SnK2GeBr6 (R3, #146) by hybrid DFT (HSE06) -> computed minimum direct band gap 2.16 eV, computed band-gap energy (incl. SOC) 1.95 eV, computed E_g^dir (with SOC) 1.95 eV
C2H8ONI (P-1) by hybrid DFT (HSE06) -> computed minimum direct band gap 5.32 eV, computed band-gap energy (incl. SOC) 5.11 eV, computed E_g^dir (with SOC) 5.11 eV
SnAg2BaSe2S2 (C2, #5) by hybrid DFT (HSE06) -> computed minimum direct band gap 1.48 eV, computed band-gap energy (incl. SOC) 1.07 eV, computed E_g^dir (with SOC) 1.48 eV
pyrochlore samarium dititanate by hybrid DFT (HSE06) (remark: 4f levels left out) -> computed minimum direct band gap 4.48 eV [lab value: band gap 3.5 eV]
C34H20CaO8 (P-1, #2) by hybrid DFT (HSE06) -> computed minimum direct band gap 3.46 eV, computed band-gap energy (incl. SOC) 3.35 eV
cesium selenite (P-3m1, #164) by hybrid DFT (HSE06) -> computed minimum direct band gap 5.60 eV, computed band-gap energy (incl. SOC) 5.52 eV
Rb3CaMg2F9 (P-3m1) by DFT (r2SCAN) -> computed minimum direct band gap 8.15 eV
Eu3GdO4Cl4 (Pmm2) by hybrid DFT (HSE06) -> computed minimum direct band gap 2.61 eV
Rb2NaLuBr6 (rubidium sodium lutetium bromide) (Fm-3m, #225) by hybrid DFT (HSE06) -> computed minimum direct band gap 5.41 eV, computed band-gap energy (incl. SOC) 5.31 eV
silver(I) sulfate (Fd-3m, #227) by hybrid DFT (HSE06) -> computed minimum direct band gap 2.83 eV, computed band-gap energy (incl. SOC) 2.76 eV [lab value: Ag2SO4 (orthorhombic, Fddd): band gap 3.86 eV (powder, 300 K, UV-vis-NIR diffuse reflectance)]
Mg2MnVO6 (magnesium manganese vanadium oxide) (P1, #1) by r²SCAN+U -> computed minimum direct band gap 0.78 eV
KAg2SnF8 (P2/m) by hybrid DFT (HSE06) -> computed minimum direct band gap 1.39 eV, computed band-gap energy (incl. SOC) 1.37 eV
CoTa2F12 (cobalt tantalum fluoride) (P-1, #2) by hybrid DFT (HSE06) -> computed minimum direct band gap 5.16 eV, computed band-gap energy (incl. SOC) 5.07 eV
HgCd3S4 (mercury cadmium sulfide) (Pmn21, #31) by GW (G₀W₀@r²SCAN) -> computed minimum direct band gap 1.90 eV, Z_VBM 0.76, quasiparticle renormalization factor Z at the CBM 0.80, computed band-gap energy (incl. SOC) 1.90 eV, computed E_g^dir (with SOC) 1.90 eV
rubidium germanide (I41/acd, #142) by DFT (r2SCAN) -> computed minimum direct band gap 1.54 eV
C12H28N2O4Pd (P-1, #2) by r²SCAN+rVV10 -> computed minimum direct band gap 3.24 eV
Sr3Se3O8Cl2 (Pnma, #62) by hybrid DFT (HSE06) -> computed minimum direct band gap 5.08 eV, computed band-gap energy (incl. SOC) 4.92 eV
Cs2LiCuCl6 (cesium lithium copper chloride) (I4/mmm, #139) by hybrid DFT (HSE06) -> computed minimum direct band gap 1.51 eV, computed band-gap energy (incl. SOC) 1.38 eV
PrHAt2 (R3m, #160) by hybrid DFT (HSE06) (remark: 4f levels left out) -> computed minimum direct band gap 3.45 eV, computed band-gap energy (incl. SOC) 2.57 eV, computed E_g^dir (with SOC) 2.80 eV
Ga4Al2O9 (P-3c1) by DFT (r2SCAN) -> computed minimum direct band gap 4.64 eV
SrMg5P4 (strontium magnesium phosphide) (P-3m1, #164) by hybrid DFT (HSE06) -> computed minimum direct band gap 2.64 eV, computed band-gap energy (incl. SOC) 1.90 eV
Ba2NpMoO6 (barium neptunium molybdenum oxide) (I4/m, #87) by hybrid DFT (HSE06) -> computed minimum direct band gap 1.53 eV
anti-Ruddlesden-Popper Ca4Sb2O (I4/mmm) by r²SCAN+rVV10 -> computed minimum direct band gap 1.51 eV, computed band-gap energy (incl. SOC) 1.05 eV
RbNiC2N2Br (I4/mmm, #139) by hybrid DFT (HSE06) -> computed minimum direct band gap 3.83 eV
delta-calcium tellurite by hybrid DFT (HSE06) -> computed minimum direct band gap 4.80 eV, computed band-gap energy (incl. SOC) 4.78 eV, computed E_g^dir (with SOC) 4.78 eV
C9H13Cl2N3O (P-1, #2) by hybrid DFT (HSE06) -> computed minimum direct band gap 2.95 eV, computed band-gap energy (incl. SOC) 2.80 eV
spinel MgY2Te4 by hybrid DFT (HSE06) -> computed minimum direct band gap 1.30 eV, computed band-gap energy (incl. SOC) 0.99 eV, computed E_g^dir (with SOC) 0.99 eV
BiAg2AsS4 (Imma, #74) by hybrid DFT (HSE06) -> computed minimum direct band gap 1.57 eV, computed band-gap energy (incl. SOC) 0.57 eV, computed E_g^dir (with SOC) 1.51 eV
NaTl2GaI4 (sodium thallium gallium iodide) (P2/m, #10) by hybrid DFT (HSE06) -> computed minimum direct band gap 2.26 eV, computed band-gap energy (incl. SOC) 1.96 eV, computed E_g^dir (with SOC) 2.03 eV
IrTl2Br2Cl4 (C2/m, #12) by hybrid DFT (HSE06) -> computed minimum direct band gap 0.87 eV
SrAg2SnF8 (strontium silver tin fluoride) (P2/m, #10) by DFT (r2SCAN) -> computed minimum direct band gap 1.81 eV, computed band-gap energy (incl. SOC) 1.76 eV
CdHgGeSe4 (I-4, #82) by hybrid DFT (HSE06) -> computed minimum direct band gap 1.60 eV, computed band-gap energy (incl. SOC) 1.46 eV, computed E_g^dir (with SOC) 1.46 eV